Formula & Symmetry & System & Method & Remark & Result & expt. \\
\hline
Mg$_{14}$NaNb & P-6m2 & - & SCAN & - & DOS within ~0.4 eV of E$_{F}$ 0.521 states/eV per atom & - \\
AlN$_{3}$ScY & Imm2 & - & r2SCAN & doubtful & electron effective mass m* 0.33 m_0 & - \\
monoclinic InSe & - & - & LDA (VWN) & - & computed energy band gap 0.9 eV & InSe (γ): band gap = 1.25 eV (direct, bulk) \\
Hf3N4 & I-43d & - & r2SCAN & - & formation energy per atom -1.7 eV/atom & - \\
AsPTa$_{2}$ & P-6m2 & - & PBEsol & without LO-TO splitting & maximum zone-center phonon frequency (no LO-TO splitting) 381 cm⁻¹ & - \\
MoO$_{4}$Rb$_{2}$ & Fd-3m & - & PBE & - & incompressibility 37 GPa & - \\
HfO$_{6}$Pb$_{2}$Ti & Pmm2 & - & BLYP & doubtful: it includes the strain energy of another functional's geometry & formation energy per atom -2.5 eV/atom & - \\
B2 CoAl & Pm-3m & on the lattice of CoFe & PET-OMat-S (machine-learned potential) & - & incompressibility 184 GPa & unstrained CoAl (Pm-3m): bulk modulus = 162 GPa \\
S$_{5}$Se$_{3}$W$_{4}$ & P3m1 & biaxially strained by -3% in the (0001) plane & PBE+D3(BJ) & - & electron effective mass m* 0.44 m_0 & - \\
Rh$_{3}$Ta & Pm-3m & lattice fixed to that of TaCo$_{3}$ & PBEsol & - & DOS within ~0.2 eV of E$_{F}$ 0.396 states/eV per atom; mean magnitude of the group velocity on the Fermi surface 6.772 10⁵ m/s & - \\
HfS$_{4}$Sn & P3m1 & - & HSE06 & - & computed energy band gap 2.0 eV & - \\
HfO$_{8}$Ti$_{3}$ & Cmmm & +1.5% biaxial strain parallel to (010), zero out-of-plane strain & PBEsol & doubtful & strain energy E$_{s}$ 8.974 meV per atom & - \\
BiIO$_{2}$Sr & Cmcm & biaxially strained by -1% in the (010) plane & PBEsol & - & lowest q = 0 optical phonon frequency ν$_{opt}$ (minus sign if imaginary) 56.71 cm⁻¹; orientationally averaged electronic relative permittivity ε$_{r}$,∞ 5.074; mean long-wavelength refractive index 2.252 & - \\
Se$_{4}$TaY & C2/c & - & LDA & - & formation energy per atom -1.2 eV/atom & - \\
β-Sn3N4 & P63/m & - & r2SCAN & - & computed minimum direct band gap 0.532 eV & Sn3N4 (γ, spinel, Fd-3m): band gap = 1.6 eV (direct, approximate) \\
Al$_{3}$Ga$_{5}$S$_{2}$Se$_{6}$ & P3m1 & biaxially strained by +1% in the (0001) plane & SevenNet-0+D3(BJ) (machine-learned potential) & - & strain energy E$_{s}$ 1.397 meV per atom; direction-averaged in-plane stress σ$_{ip}$ (positive for tension) 0.911 GPa & - \\
MnSi & Pm-3m & - & r2SCAN & doubtful: it includes the strain energy of another functional's geometry & formation energy per atom -0.1 eV/atom & MnSi (P213): formation enthalpy = -58.8 kJ/mol (298 K) \\
AgAl$_{2}$Co & P4/mmm & -3.6% biaxial strain parallel to (001), zero out-of-plane strain & PBE & - & DOS within ~0.2 eV of E$_{F}$ 0.355 states/eV per atom; spin polarization near E$_{F}$ 20.56 %; largest single-site spin moment (m$_{max}$) 0.429 Bohr magnetons & - \\
AsGa$_{2}$N & Cm & biaxially strained by +1% in the (001) plane & r²SCAN+D4 & - & DOS within ~0.4 eV of E$_{F}$ 0.052 states/eV per atom & - \\
Mo$_{2}$S$_{3}$Se & - & freestanding sheet, uniaxially strained by +1.5% along a shortest lattice vector & r2SCAN & - & harmonic mean of the directional hole effective masses 2.458 m_0; strain energy E$_{s}$ 2.399 meV per atom; 2D uniaxial stress σ (positive in tension) 1.784 N/m & - \\
In$_{3}$O$_{6}$Sc & R3 & ε_[11-20] = -1%, uniaxial & MACE-MPA-0 (machine-learned potential) & - & strain energy E$_{s}$ 0.736 meV per atom; uniaxial stress (+ tensile, − compressive) -1.786 GPa & - \\
CuLa$_{2}$O$_{6}$V & P4/mmm & - & PBEsol & - & lattice constant a 3.779 Å; c lattice constant 8.074 Å; ρ$_{calc}$ 7.032 g/cc; average nearest-neighbor distance 2.041 Å & - \\
Mg3HgSTe3 & Pmm2 & +1% uniaxial strain along [100], other dimensions held & PBE0+D3(BJ)-ATM & - & computed minimum direct band gap 2.617 eV & - \\
In$_{2}$PSb & R3m & at a pressure of 6 GPa & PBE & - & volumetric strain -9.885 % & - \\
CdHgS$_{5}$Zn$_{3}$ & R3m & - & PBEsol & - & formation energy per atom -0.6 eV/atom & - \\
Ga2PAs & Ima2 & - & MACE-MPA-0 (machine-learned potential) & - & ΔE relative to the P-4m2 configuration 0.572 meV per atom & - \\
HfO$_{4}$Ti & Pmmm & biaxially strained by +1% in the (001) plane & r2SCAN & - & longest Ti–neighbour distance in the first coordination sphere 2.040 Å; out-of-plane strain normal to (001) -0.377 % & - \\
As$_{2}$Ba$_{2}$O$_{2}$Zn$_{3}$ & I4/mmm & lattice fixed to that of Sr$_{2}$Zn$_{3}$As$_{2}$O$_{2}$ & PBE & doubtful: the gap is so narrow that the bands may be crossed or inverted & computed minimum direct band gap 0.283 eV & - \\
MoN$_{2}$Nb & P-6m2 & applied [0001]–[11-20] shear of +1.12% & PET-MAD-S 1.6 (machine-learned potential) & - & strain energy E$_{s}$ 0.575 meV per atom; τ 1.634 GPa & - \\
Se$_{2}$TaV & R-3m & - & PBE & doubtful & computed energy band gap 0.0 eV & - \\
beta-AlCuO$_{2}$ & - & biaxially strained by +2% in the (010) plane & WC & - & electron effective mass m* 0.61 m_0 & - \\
CGe$_{7}$ & P3m1 & - & GFN1-xTB (tight binding) & - & lowest q = 0 optical phonon frequency ν$_{opt}$ (minus sign if imaginary) 39.56 cm⁻¹ & - \\